Computed values

With PBEsol, we obtain for the K_Ba defect in V3BaO8 (space group P2_1/m, no. 11) (1 in 4) a substitutional energy of 2.7 eV.
With HSE06, we obtain for Sr2Cu2ZnO2S2 (space group I4/mmm) a computed widest DOS gap near the Fermi level EF of 2.296 eV and a computed energy of the lowest unoccupied state relative to the highest occupied state of 2.296 eV. In the lab, it shows a band gap of 2.7 eV.
Calculations on the Au_Zn defect (site 1 of 2) in ordered Cd0.4Zn0.6Se (space group I-4m2, no. 119) (1 in 9) with PET-MAD-S 1.6 (machine-learned potential) yield a substitutional energy of 2.5 eV.
Calculations on the (110) surface of In2PAs (space group P4/mmm) (13.9 Å film) with HSE06 yield an electronic DOS in a window of about ±0.2 eV centered on the Fermi energy of 0.511 states/eV per atom.
Calculations on the Pt_Hf^0 defect in AgPt2Hf (space group P4/mmm, no. 123) (32-atom cell) with r2SCAN yield an average outward displacement of the defect's nearest neighbors of 0.027 Å and a greatest distance moved by any host atom of 0.071 Å.
With PET-MAD-S 1.6 (machine-learned potential), we obtain for Sc5Pt4Ga (space group P4/mmm) a Hill shear modulus of 37.90 GPa, a Young's modulus (Voigt–Reuss–Hill average) of 102.1 GPa, an elastic stiffness coefficient c11 of 143.2 GPa, an elastic stiffness coefficient c12 of 93.82 GPa, an elastic stiffness coefficient c13 of 98.39 GPa and an elastic stiffness coefficient c33 of 131.7 GPa.
Calculations on Cs2TiBr5I (space group I4mm) with PBEsol yield a B0 of 11 GPa.
Calculations on the (001) surface of SrCoGe2O6 (space group C2/c) (7.9 Å film) with HSE06 yield an average nearest-neighbor distance of 1.828 Å, a slab thickness d between the centres of the outermost atoms of 6.820 Å and a shortest interatomic distance of 1.694 Å.
With WC, we obtain for Al2Pd5Y (space group I4/mmm, no. 139) an electronic DOS in a window of about ±0.2 eV centered on the Fermi energy of 0.269 states/eV per atom.
Calculations on ordered Si0.5Ge0.25Sn0.25 (space group Ama2, no. 40) with LDA yield a volume per atom of 23 Å^3/atom.
With optPBE-vdW, we obtain for LuAuIn (space group P31m) an electronic DOS in a window of about ±0.4 eV centered on the Fermi energy of 0.345 states/eV per atom.
Calculations on a (110) film of MgPd2Cu (about 11 Å thick, with Mn for the outermost Cu) with WC (remark: doubtful) yield a spin polarisation in the vicinity of the Fermi level of -15.98 %.
Calculations on ZnCa (110) (space group Pm-3m, no. 221) (10.2 Å film) with LDA yield a work function Φ of 3.2 eV.
With r2SCAN+rVV10, we obtain for GeSi4C4Sn (space group I-4, no. 82) a computed widest DOS gap near the Fermi level EF of 1.276 eV and a computed energy of the lowest unoccupied state relative to the highest occupied state of 1.276 eV.
With r2SCAN, we obtain for Ca3PtAl3Sn2 (space group P-62m) an electronic DOS in a window of about ±0.2 eV centered on the Fermi energy of 0.359 states/eV per atom.
With SevenNet-l3i5 (machine-learned potential), we obtain for Cs3Ag2I (space group C2/c) an E_form of -0.5 eV per atom.
With HSE12s+SOC, we obtain for Mo4WNb (010) (space group Cmm2, no. 35) (4.5 Å film) an electronic DOS in a window of about ±0.2 eV centered on the Fermi energy of 0.809 states/eV per atom.
Calculations on ordered Hg0.25Zn0.75S (space group Pmn2_1, no. 31) with HSE06 yield a computed widest DOS gap near the Fermi level EF of 2.435 eV and a computed energy of the lowest unoccupied state relative to the highest occupied state of 2.435 eV.
Calculations on AlAg3La (100) (space group I4mm, no. 107) (4.3 Å film) with PBEsol (remark: doubtful) yield an electronic DOS in a window of about ±0.2 eV centered on the Fermi energy of 0.902 states/eV per atom.
With PBEsol, we obtain for θ-tantalum nitride (11-20) (8.8 Å film) an electronic DOS in a window of about ±0.2 eV centered on the Fermi energy of 0.503 states/eV per atom.
With PBEsol, we obtain for Mg5CaSe6 (010) (space group C2/m, no. 12) (5.9 Å film) a surface energy σ of 1.0 J/m².
Calculations on Pt2Co (space group I4_1/amd, no. 141) with r2SCAN yield a magnetic moment per atom of 0.9 Bohr magnetons per atom.
With HSE06, we obtain for CoRh2Pd12 (space group C2/m) (remark: doubtful: it includes the strain energy of another functional's geometry) an E_form of -0.1 eV per atom.
With r2SCAN, we obtain for a neutral Y vacancy (next to 3 P and 3 S) in Y8P3S4 (space group C2/m) (30-atom cell, from the pure elements) (remark: doubtful) a formation enthalpy of 3.4 eV.
Calculations on RhWTi2 (space group P4/mmm, no. 123) with r2SCAN+rVV10 yield a volume per atom of 15 Å^3/atom.
With HSE06+D3(BJ), we obtain for the P_Se defect (site 3 of 7) in Al3Ga5Se7S (space group P3m1, no. 156) (14.3% P) (remark: doubtful) a total spin moment ms of the cell of 0.125 μB and a highest spin magnetic moment among all atomic sites of 0.063 μB.
Calculations on Zn6S5Se (space group C222, no. 21) with PBEsol yield a B0 of 76 GPa.
With HSE12s, we obtain for TaInBaO5 (space group C2/c, no. 15) a CBM effective mass of 0.48 m0.
With TPSSh, we obtain for BiMg2PO6 (space group Cmcm, no. 63) a computed widest DOS gap near the Fermi level EF of 4.733 eV and a computed energy of the lowest unoccupied state relative to the highest occupied state of 4.733 eV.
With vdW-DF-cx, we obtain for CaScSb (space group I4/mmm) a computed electronic band gap of 0.0 eV.
Calculations on the (100) surface of Np2Pd2In (space group P4/mbm) (3.8 Å film) with r2SCAN (remark: not the ground state) yield a magnetic moment per atom of 1.8 Bohr magnetons per atom.
Calculations on the (0001) surface of RhNi3 (space group P63/mmc) (6.1 Å film) with PBEsol yield a magnetic moment per atom of 0.8 Bohr magnetons per atom.